First-principles data

orthorhombic perovskite samarium scandate by HISS => calculated band gap 5.53 eV; vs lab value: SmScO3 (Pnma): band gap 5.55 eV (film, ellipsometry)
trigonal MoWTaN3 in P3, trigonal, Sb_Mo defect, site fraction 1/6 by PBEsol => near-Fermi-level density of states (DOS, window half-width ≈ 0.4 eV) 0.532 states/eV per atom
tetragonal Pd2Te in I4/mmm, tetragonal, (001) surface, t_film = 8.2 Å by vdW-DF3-opt2 => near-Fermi-level density of states (DOS, window half-width ≈ 0.2 eV) 0.578 states/eV per atom
hexagonal GaPtCa in P-6m2, hexagonal by PBEsol (remark: without LO-TO splitting) => highest phonon wavenumber at q = 0 (without LO–TO splitting) 221 cm^-1
güggenite (Cu2MgO3), (010) surface, t_film = 18.7 Å by PET-OMat-S (machine-learned potential) => specific surface energy 1.27 J/m²
Co2Si in P63/mmc by PBEsol => near-Fermi-level density of states (DOS, window half-width ≈ 0.4 eV) 1.088 states/eV per atom
rhombohedral AlSc2YO6 in R3, rhombohedral, Sn_Al defect, site fraction 1/4 by PBEsol => ΔE_sub 4.81 eV
tetragonal AlPt3 in P4/mbm, tetragonal, Co_Al defect, site fraction 1/8 by r2SCAN (remark: doubtful) => net spin magnetic moment per cell 3.086 Bohr magnetons
monoclinic Mo2TiS3Se3 in Cm, monoclinic, P_S defect (next to 1 Mo and 2 Ti), site fraction 1/9 by r2SCAN+D3(BJ)-ATM => ΔE_sub 1.91 eV
hexagonal AlNb4GeC2 in P-6m2, hexagonal, (11-20) surface, t_film = 7.9 Å by rev-vdW-DF2 => near-Fermi-level density of states (DOS, window half-width ≈ 0.2 eV) 0.626 states/eV per atom
tetragonal IrTiSr in P4/nmm, tetragonal, vanadium at the Ti position, site fraction 1/8 by r2SCAN => lattice parameter a 4.298 Å, cell parameter along the c axis 8.223 Å, average nearest-neighbor distance at the 4-coordinate dopant site 2.455 Å, change in average atomic volume -1.684 %
Sr2InNbO6 in P21/c, Ge substituting for Nb, 1 in 4 by MACE-MPA-0 (machine-learned potential) => ΔE_sub 4.98 eV
hexagonal Ru12Zr2Si7 in P-6, hexagonal, neutral V_Si defect (3-fold site), relative to the pure elements, supercell of 42 atoms by PET-MAD-S 1.6 (machine-learned potential) => defect formation enthalpy ΔHf 2.23 eV
monoclinic Al3Sc3N2O6 in C2/m, monoclinic, neutral V_Sc defect (6-fold site), 28-atom supercell by evGW@r2SCAN => calculated E_gap (HOMO-LUMO) 2.068 eV
pyrite-type GeN2 in Pa-3, (001) surface, 7.0 Å film by r2SCAN => specific surface energy 1.91 J/m²
Ti6Sn2O in P-3m1, (0001) surface, 18.9 Å film by LDA => workfunction 4.53 eV